TlBiSeTe (No. 160) by GGA-PBEsol => a 4.368 Å, length of lattice vector c 22.68 Å
BiSb3Te6, Pb substituting for Sb (site 1 of 3) in a sheet, 1 in 6 by GGA-PBEsol => a 4.263 Å, lattice parameter b 7.383 Å, z$_{max}$ − z$_{min}$ of the atomic positions 7.485 Å, avg. dopant–NN distance (6 neighbors) 3.161 Å, change in the in-plane area per atom 0.065 %
intermetallic TaNb$_3$Co$_8$ (No. 115), Nb-site Ti ($\mathrm{Ti_{Nb}}$) (next to 12 Co and 4 Nb), sublattice concentration 1/6 by LDA => a 4.652 Å, length of lattice vector c 6.578 Å, avg. dopant–NN distance (16 neighbors) 2.747 Å, atomic volume change ΔΩ/Ω$_0$ -0.536 %
magnesium cadmium zinc sulfide (MgCdZn$_3$S$_5$) (No. 160) by LDA => a 3.838 Å, length of lattice vector c 47.52 Å, crystal density 4.053 g cm⁻³, average nearest-neighbour interatomic distance 2.323 Å, shortest interatomic distance 2.282 Å
face-centered cubic Zn by GGA-PBEsol => a 3.841 Å
B1 AgCl by GGA-PBE => a 5.610 Å [experiment: a = 5.55 Å]
MoSeTe (No. 187), ε$_{biaxial}$ = -2.4%, strain plane (0001) by rev-vdW-DF2 => a 3.334 Å, length of lattice vector c 13.71 Å
Ru2CoCuAl8 (P4/mmm) by GGA-PBE => a 6.005 Å, length of lattice vector c 5.478 Å
indium gallium phosphide (InGa$_3$P$_4$) (No. 160), P-site Sb ($\mathrm{Sb_{P}}$) (site 2 of 4), sublattice concentration 1/16 by GGA-PBE => a 4.005 Å, length of lattice vector c 39.30 Å, avg. dopant–NN distance (4 neighbors) 2.589 Å, atomic volume change ΔΩ/Ω$_0$ 2.433 %
hafnium titanium tantalum silicide (HfTi$_2$TaSi$_8$) (No. 6) by GGA-PBE => a 7.163 Å, lattice parameter b 3.604 Å, length of lattice vector c 7.209 Å
Sn$_2$PtS$_4$Se$_2$, Se-site P ($\mathrm{P_{Se}}$) in a sheet, sublattice concentration 1/6 by GGA-PBE => a 3.734 Å, lattice parameter b 19.25 Å, z$_{max}$ − z$_{min}$ of the atomic positions 3.022 Å, avg. dopant–NN distance (3 neighbors) 2.437 Å, change in the in-plane area per atom 0.269 %
Sn$_2$GeSiO$_8$ (No. 65), Ge-site Sb ($\mathrm{Sb_{Ge}}$), sublattice concentration 1/4 by r²SCAN => a 6.409 Å, lattice parameter b 6.517 Å, length of lattice vector c 6.061 Å, avg. dopant–NN distance (6 neighbors) 2.041 Å, atomic volume change ΔΩ/Ω$_0$ 2.506 %
cadmium copper sulfide (CdCuS$_2$) (No. 156) by GGA-PBEsol => a 3.807 Å, length of lattice vector c 6.507 Å, crystal density 4.881 g cm⁻³, average nearest-neighbour interatomic distance 2.318 Å, shortest interatomic distance 2.254 Å
tin germanide (SnGe$_7$) (No. 156), Sn-site As ($\mathrm{As_{Sn}}$), sublattice concentration 1/4 by GGA-PBEsol => a 4.092 Å, length of lattice vector c 13.32 Å, avg. dopant–NN distance (4 neighbors) 2.520 Å, atomic volume change ΔΩ/Ω$_0$ -0.804 %
GeCSi6 (R3), As substituting for Ge, 1 in 4 by GGA-PBE => a 8.935 Å, length of lattice vector c 5.577 Å, avg. dopant–NN distance (4 neighbors) 2.301 Å, atomic volume change ΔΩ/Ω$_0$ 0.146 %
InGa$_2$PAs$_2$ (No. 44) by GGA-PBEsol => a 4.037 Å, lattice parameter b 4.053 Å, length of lattice vector c 17.26 Å, crystal density 5.117 g cm⁻³, average nearest-neighbour interatomic distance 2.448 Å, shortest interatomic distance 2.395 Å
B2 FeRh (No. 221) by GGA-PBEsol => a 2.963 Å, crystal density 10.13 g cm⁻³, average nearest-neighbour interatomic distance 2.566 Å, shortest interatomic distance 2.566 Å [experiment: a = 2.997 Å (CsCl, ferromagnetic phase, above about 350 K)]
Fe3CoPdNi (P4mm) by GGA-PBEsol => a 2.629 Å, length of lattice vector c 20.28 Å
tantalum niobium carbide (Ta$_5$NbC$_6$) (No. 10) by GGA-PBEsol => a 5.447 Å, lattice parameter b 3.140 Å, length of lattice vector c 7.694 Å, β angle of the conventional unit cell 90.01 degrees
hafnium tantalum carbide (HfTaC$_2$) (No. 166) by r²SCAN => a 3.208 Å, length of lattice vector c 15.77 Å, crystal density 13.59 g cm⁻³, average nearest-neighbour interatomic distance 2.258 Å, shortest interatomic distance 2.245 Å [experiment: Ta0.5Hf0.5C (alloy, rock salt, Fm-3m): density = 13.6 g/cm³ (X-ray diffraction)]
indium gallium arsenide (InGa$_2$As$_3$) (No. 8), biaxially strained by +0.8% in the (10$\bar{1}$0) plane ({211} in cubic notation) by GGA-PBEsol => a 7.062 Å, lattice parameter b 4.137 Å, length of lattice vector c 10.17 Å
PI3 (R-3) by PBE+D3(BJ) => a 7.000 Å, length of lattice vector c 20.43 Å
Zr2HfGeO8 (I-4), N substituting for O (3-fold site), 1 in 16 by GGA-PBEsol => a 5.016 Å, length of lattice vector c 10.46 Å, avg. dopant–NN distance (3 neighbors) 2.148 Å, atomic volume change ΔΩ/Ω$_0$ 1.424 %
Ga2TeSe (R3m), P substituting for Se, under -1.2% of biaxial strain in the (0001) plane (on the ordered crystal's own axes), 1 in 7 by rev-vdW-DF2 => a 3.913 Å, length of lattice vector c 24.21 Å, avg. dopant–NN distance (3 neighbors) 2.375 Å, atomic volume change ΔΩ/Ω$_0$ -2.426 %
intermetallic Nb$_2$Rh$_5$Cu$_2$Al$_5$ (No. 99) by GGA-PBEsol => a 2.915 Å, length of lattice vector c 22.47 Å
Mg2Cd3Te5 (Cm), Al substituting for Cd (site 2 of 3), 1 in 9 by GGA-PBEsol => a 7.988 Å, lattice parameter b 4.582 Å, length of lattice vector c 18.70 Å, avg. dopant–NN distance (4 neighbors) 2.704 Å, atomic volume change ΔΩ/Ω$_0$ -0.025 %
InAl$_2$BSb$_4$ (No. 160) by LDA => a 4.217 Å, length of lattice vector c 41.92 Å
NbTi$_3$Si$_2$Ge$_2$ (No. 6), Si-site Ga ($\mathrm{Ga_{Si}}$) (site 1 of 2), sublattice concentration 1/8 by GGA-PBE => a 4.567 Å, lattice parameter b 3.640 Å, length of lattice vector c 7.602 Å, avg. dopant–NN distance (12 neighbors) 2.848 Å, atomic volume change ΔΩ/Ω$_0$ 0.264 %
gallium aluminum antimonide (GaAl$_2$Sb$_3$) (No. 156) by r²SCAN => a 4.347 Å, length of lattice vector c 21.51 Å
titanium platinum germanide (TiPtGe$_2$) (No. 26) by GGA-PBE => a 3.456 Å, lattice parameter b 6.462 Å, length of lattice vector c 6.090 Å, crystal density 9.478 g cm⁻³, average nearest-neighbour interatomic distance 2.573 Å, shortest interatomic distance 2.533 Å
TiZrCN (No. 160) by r²SCAN => a 3.171 Å, length of lattice vector c 15.49 Å
vanadium carbide (V$_2$C) (No. 164) by GGA-PBEsol => a 2.859 Å, length of lattice vector c 4.478 Å, crystal density 5.966 g cm⁻³, average nearest-neighbour interatomic distance 2.004 Å, shortest interatomic distance 2.004 Å [experiment: a = 2.906, c = 4.597 Å (Mo2C type, pseudohexagonal), density = 5.75 g/cm³ (Mo2C type, x-ray)]